When Mn2SeTe (space group P3m1) is calculated with GGA-PBEsol (remark: not the ground state), the net magnetization is 2.45 μB/atom. We ran optB86b-vdW on ZrTiSi4 (space group F222) (-1.6% biaxial strain in the (010) plane) and found that its DOS within ~0.2 eV of E_F is 0.352 states/eV per atom, its energy difference ΔE with respect to the unstrained lattice is 10.60 meV per atom and its mean in-plane normal stress in the tension-positive convention is -6.966 GPa. When B1 NZr is calculated with revPBE (remark: without LO-TO splitting), the highest phonon wavenumber at q = 0 (without LO–TO splitting) is 466 cm⁻¹. When Fe2NiPt (space group Cmmm) (under biaxial strain of -3% in the (010) plane) is calculated with GGA-PBE, the DOS within ~0.2 eV of E_F is 0.661 states/eV per atom, the spin polarization P close to the Fermi level is -29.48 % and the highest spin magnetic moment among all atomic sites is 2.676 μB. We ran GGA-PBEsol on Cu6Al5 (space group C2/c) (+1% biaxial strain in the (001) plane) and found that its longest Cu–neighbour distance in the first coordination sphere is 2.658 angstrom and its lattice strain Δd/d_0 of the (001) planes is -1.059 %. When NiAs-type MnSe (space group P63/mmc) is calculated with PET-OMat-S (machine-learned potential) (remark: without LO-TO splitting), the highest phonon wavenumber at q = 0 (without LO–TO splitting) is 185 cm⁻¹. When α-Al2O3 (space group R-3c) is calculated with LDA (remark: without LO-TO splitting), the highest phonon wavenumber at q = 0 (without LO–TO splitting) is 754 cm⁻¹. Experimentally, Al2O3 (R-3c) has a highest zone-centre phonon of 751 cm⁻¹ (corundum, ceramic, Raman backscattering). We ran SevenNet-0 (machine-learned potential) on Se3TeTi4 (space group P-6m2) and found that its G_VRH is 44.65 GPa, its polycrystalline Young's modulus (Hill) is 114.2 GPa, its C11 is 111.8 GPa, its C12 is 46.20 GPa, its C13 is 84.19 GPa and its C33 is 191.3 GPa.